Simulation summary

compound, symmetry, case, theory, result, experiment
cubic ordered Mg0.25Zn0.75O, "Pm-3m, #221", -, MACE-MPA-0 (machine-learned potential), highest zone-centre vibration of the computed cell 445.4 cm⁻¹; energy of mixing from ZnO and MgO in the Fm-3m structure -5.981 meV/atom, -
cubic CrNi2S4, "Fd-3m, #227", -, SevenNet-l3i5 (machine-learned potential), shear modulus (Hill average) 17.03 GPa; Young's modulus (Hill average) 47.77 GPa; elastic constant C11 105.4 GPa; elastic constant C12 69.98 GPa; elastic constant C44 16.59 GPa; highest zone-centre vibration of the computed cell 319.9 cm⁻¹, -
Ge3Si3N8, Cc, "B substituting for Ge (site 1 of 3), 1 in 6", PBEsol, substitution energy 0.37 eV, -
luzonite Al0.25Ga0.75As, "P-43m, #215", -, PBE, density 4.694 g/cm³; mean distance to the nearest neighbour 2.484 Å; lattice constant a 5.744 Å; mean distance from Al to its 4 nearest neighbours 2.480 Å; mean distance from Ga to its 4 nearest neighbours 2.490 Å, -
orthorhombic LiInF4, "Pbcn, #60", -, PBEsol, volume 11.6 Å³ per atom, volume = 11.54 Å³/atom (diffraction)
cubic MnGe, "P213, #198", "(001) face, slab thickness = 9.4 Å", PBEsol, net magnetic moment 1.03 μB per atom, -
Li2O, Fm-3m, "(110) surface, 8.2 Å film", PBE, ionization potential 4.84 eV, -
B2 NiAl, Pm-3m, "(110) surface, 8.2 Å film", optB86b-vdW, density of states within about 0.2 eV of the Fermi level 0.506 states/eV per atom, -